r2SCAN+rVV10 run on TlGeS [#164] finished: volume = 27 A^3/atom
r2SCAN+rVV10 run on Sc3Se4 [#221] finished: volume = 22 A^3/atom
DFT (PBEsol) run on Zr2Tc2C3 [#12] finished: volume = 12 A^3/atom
r2SCAN+rVV10 run on iron telluride [#119] finished: volume = 28 A^3/atom; vs experiment: FeTe (P63/mmc): volume = 17.67 Å³/atom (diffraction)